{"formula": "C₁₄H₁₂Co₃N₂O₁₂", "sg": "P1̄", "xc": "r2SCAN+rVV10", "remark": "without LO-TO splitting", "highest zone-center phonon [cm⁻¹]": 3729}
{"formula": "Ba₂LaBiO₆", "sg": "C2/m", "xc": "r2SCAN", "remark": "without LO-TO splitting", "highest zone-center phonon [cm⁻¹]": 647}
{"formula": "Al₂O₃", "sg": "Pbcn", "lab value": "Al2O3 (corundum, R-3c): highest zone-centre phonon = 751 cm⁻¹ (ceramic, Raman backscattering)", "xc": "r2SCAN", "remark": "without LO-TO splitting", "highest zone-center phonon [cm⁻¹]": 814}
{"formula": "CaCuVTe3", "sg": "P21/m", "xc": "r2SCAN+rVV10", "remark": "without LO-TO splitting", "highest zone-center phonon [cm⁻¹]": 208}
{"formula": "BaAu₂SiS₄", "sg": "I222", "xc": "r2SCAN+rVV10", "remark": "without LO-TO splitting", "highest zone-center phonon [cm⁻¹]": 507}
{"formula": "RbSbB₂O₆", "sg": "Cc", "xc": "r2SCAN", "remark": "without LO-TO splitting", "highest zone-center phonon [cm⁻¹]": 1407}
{"formula": "Mg₁₄CrVO₁₆", "sg": "Pmmm", "xc": "r2SCAN+U", "remark": "has imaginary modes; without LO-TO splitting", "highest zone-center phonon [cm⁻¹]": 644}
{"formula": "La₄Mn₅Si₄O₂₂", "sg": "C2/m", "xc": "r2SCAN+U", "remark": "without LO-TO splitting", "highest zone-center phonon [cm⁻¹]": 1090}
{"formula": "YTa(PO₄)₂(SO₄)", "sg": "Cc", "xc": "r2SCAN", "remark": "without LO-TO splitting", "highest zone-center phonon [cm⁻¹]": 1335}
{"formula": "Cu₂In₂TeS₃", "sg": "C2", "xc": "r2SCAN", "remark": "without LO-TO splitting", "highest zone-center phonon [cm⁻¹]": 302}
{"formula": "Hf₂ZrC₂", "sg": "R3̄m", "xc": "r2SCAN", "remark": "without LO-TO splitting", "highest zone-center phonon [cm⁻¹]": 576}
{"formula": "CaGa₂Se₄", "sg": "Cccm", "xc": "r2SCAN+rVV10", "remark": "without LO-TO splitting", "highest zone-center phonon [cm⁻¹]": 297}
{"formula": "florenskyite (TiFeP)", "xc": "r2SCAN", "remark": "without LO-TO splitting", "highest zone-center phonon [cm⁻¹]": 409}
{"formula": "Ti₃VC₄", "sg": "Cmmm", "xc": "r2SCAN", "remark": "without LO-TO splitting", "highest zone-center phonon [cm⁻¹]": 766}
{"formula": "Ba₃MgRh₂O₉", "sg": "P6₃/mmc", "xc": "r2SCAN", "remark": "without LO-TO splitting", "highest zone-center phonon [cm⁻¹]": 727}
{"formula": "ZnCoGeO₄", "sg": "P4₁22", "xc": "r2SCAN+U", "remark": "without LO-TO splitting", "highest zone-center phonon [cm⁻¹]": 717}
{"formula": "CuMg4O5", "sg": "I4/mmm", "xc": "r2SCAN", "remark": "has imaginary modes; without LO-TO splitting", "highest zone-center phonon [cm⁻¹]": 641}
{"formula": "TeOF₂", "sg": "P2₁", "xc": "r2SCAN+rVV10", "remark": "without LO-TO splitting", "highest zone-center phonon [cm⁻¹]": 805}
{"formula": "ScSe₅", "sg": "Cmcm", "xc": "r2SCAN+rVV10", "remark": "has imaginary modes; without LO-TO splitting", "highest zone-center phonon [cm⁻¹]": 324}
{"formula": "Ti₃InN", "sg": "Cmcm", "xc": "r2SCAN", "remark": "without LO-TO splitting", "highest zone-center phonon [cm⁻¹]": 618}
{"formula": "w-BN", "sg": "P63mc", "lab value": "BN (hexagonal, AA' stacking, P63/mmc): highest zone-centre phonon = 1366 cm⁻¹ (Raman spectroscopy)", "xc": "r2SCAN", "remark": "without LO-TO splitting", "highest zone-center phonon [cm⁻¹]": 1146}
{"formula": "Mn₂ZrSnO₆", "sg": "R3", "xc": "r2SCAN+U", "remark": "without LO-TO splitting", "highest zone-center phonon [cm⁻¹]": 722}
{"formula": "InWO₄", "sg": "P2₁/c", "xc": "r2SCAN+U", "remark": "without LO-TO splitting", "highest zone-center phonon [cm⁻¹]": 839}
{"formula": "La₂MgRhO₆", "sg": "P2₁/c", "xc": "r2SCAN", "remark": "without LO-TO splitting", "highest zone-center phonon [cm⁻¹]": 675}
{"formula": "SrSiF", "sg": "R-3m", "xc": "r2SCAN", "remark": "without LO-TO splitting", "highest zone-center phonon [cm⁻¹]": 387}
{"formula": "BaAl₂TeO₆", "sg": "C2/c", "xc": "r2SCAN", "remark": "without LO-TO splitting", "highest zone-center phonon [cm⁻¹]": 846}
{"formula": "TiNbO₄", "sg": "I4₁md", "xc": "PBEsol+U", "remark": "without LO-TO splitting", "highest zone-center phonon [cm⁻¹]": 809}
{"formula": "YPSe₄", "sg": "P1̄", "xc": "r2SCAN+rVV10", "remark": "without LO-TO splitting", "highest zone-center phonon [cm⁻¹]": 472}
{"formula": "BaAg₂GeSe₃S", "sg": "P1", "xc": "r2SCAN+rVV10", "remark": "without LO-TO splitting", "highest zone-center phonon [cm⁻¹]": 373}
{"formula": "Ge(SeO₃)₂", "sg": "P2₁/c", "xc": "r2SCAN", "remark": "without LO-TO splitting", "highest zone-center phonon [cm⁻¹]": 856}
{"formula": "Rb₂MnBr₄", "sg": "I4/mmm", "xc": "r2SCAN+U+rVV10", "remark": "without LO-TO splitting", "highest zone-center phonon [cm⁻¹]": 185}
{"formula": "SrAl₄", "sg": "I4/mmm", "xc": "r2SCAN", "remark": "without LO-TO splitting", "highest zone-center phonon [cm⁻¹]": 368}